{"compound": "Ho3Th2Pa3O16", "space_group": "Im-3m, No. 229", "method": "HSE06", "mass per unit volume [g cm⁻³]": 10.04, "energy relative to the most stable decomposition products [meV per atom]": 27}
{"compound": "LaMn2AuTe2O12", "space_group": "P-1, No. 2", "method": "r2SCAN+U", "theoretical band gap Eg [eV]": 1.05}
{"compound": "Zn2GeO4", "space_group": "R-3", "method": "r2SCAN+rVV10, without spin-orbit coupling, over all directions", "me* [m₀]": 0.31}
{"compound": "Na3VSe4", "space_group": "P21/c, No. 14", "method": "r2SCAN+rVV10", "mass per unit volume [g cm⁻³]": 3.58, "energy relative to the most stable decomposition products [meV per atom]": -17, "E_coh per atom [eV per atom]": 3.48}
{"compound": "Mg4MnTe5", "space_group": "I-4, No. 82", "method": "r2SCAN+rVV10", "atomic volume [Å3/atom]": 33.0}
{"compound": "CrPO4", "space_group": "Pnma", "method": "r2SCAN", "formation enthalpy [eV per atom]": -2.41}
{"compound": "CsLa2Y2Te5", "space_group": "P63/mmc, No. 194", "system": "(0001) facet", "method": "r2SCAN+rVV10", "surface energy γ [J/m^2]": 0.45}
{"compound": "CaMoO4", "space_group": "I41/amd, No. 141", "method": "HSE06", "theoretical band gap Eg [eV]": 5.28, "measured": "CaMoO4 (I41/a): band gap 4.76 eV (single crystal, optical absorption edge)"}
{"compound": "ZnTaNbO6", "space_group": "Pbcn, No. 60", "method": "HSE06", "theoretical minimum direct band gap [eV]": 4.47}
{"compound": "Co7Ni", "space_group": "Fm-3m, No. 225", "method": "r2SCAN", "shear modulus μ [GPa]": 95, "E-modulus [GPa]": 247}
{"compound": "InSn2Bi", "space_group": "Pmmn, No. 59", "system": "(010) facet", "method": "r2SCAN+rVV10", "surface energy γ [J/m^2]": 0.57}
{"compound": "ordered ZnSn0.5Si0.5P2", "space_group": "I-4, No. 82", "method": "r2SCANh", "formation enthalpy [eV per atom]": -0.34}